{"formula": "intermetallic Zr₃Ir", "sg": "Pm3̄n", "xc": "BEEF-vdW", "theoretical band gap [eV]": 0.0, "expt.": "Zr3Ir (I-42m): band gap 0 eV (a metal, no gap)"}
{"formula": "PdSnSe3", "sg": "C2/m", "case": "neutral Sn vacancy, 30-atom cell", "xc": "HSE06", "largest spin moment on one atom [μB]": 0.444}
{"formula": "Cd2Zn2S3Te", "sg": "R3m", "case": "Cl substituting for Te, 1 in 4", "xc": "PBEsol", "theoretical widest gap near the Fermi level [eV]": 0.771, "theoretical gap between filled and empty levels [eV]": 0.000}
{"formula": "Ni8CuAu", "sg": "C2/m", "xc": "PET-OMat-S (machine-learned potential)", "volume [Å³ per atom]": 12}